K₃Mo₂O₇I in P6₃/mmc, #194, tungsten-on-molybdenum substitution, 1 in 4 by WC (remark: doubtful: it includes the strain energy of another functional's geometry) → substitution energy E_sub -0.53 eV
SnGe₂O₆ in C222, #21 by DFT (LDA) → heat of formation -1.73 eV per atom
NaAgSc₂TeSe₃ in Pmmm, #47 by MS2 (remark: doubtful: it includes the strain energy of another functional's geometry) → heat of formation -1.14 eV per atom
ordered Cd₀.₂₅Mg₀.₅Zn₀.₂₅Se₀.₅Te₀.₅ in Cmm2, #35 by DFT-PBE → mass density 4.420 g cm⁻³, average nearest-neighbor distance 2.614 angstrom, cell length a 8.790 angstrom, cell length b 8.845 angstrom, c lattice constant 6.181 angstrom, average nearest-neighbor distance around Zn (CN = 4) 2.605 angstrom
AlSb, (110) film, about 8 Å thick, with Bi for the outermost Sb by revPBE → calculated VBM–CBM gap 0.00 eV
titanium diantimonide in I4/mcm, #140 by DFT-PBEsol → mean atomic volume 21.0 Å³/atom [experimental value: volume 21.51 Å³/atom (293 K, diffraction)]
Ta₂WRu in P4/mmm, #123, molybdenum-on-tantalum substitution, 1 in 16 by DFT-PBEsol → cell length a 3.170 angstrom, c lattice constant 6.349 angstrom, mean distance between the dopant and its 8 nearest neighbours 2.738 angstrom, volumetric strain based on volume per atom -0.348 %
Pt2Al3 in P-3m1, Cd substituting for Al (11-fold site), under -0.8% of biaxial strain in the (0001) plane, 1 in 27 by DFT-r2SCAN → mean density of states in a window of roughly ±0.4 eV centred on EF 0.183 states/eV per atom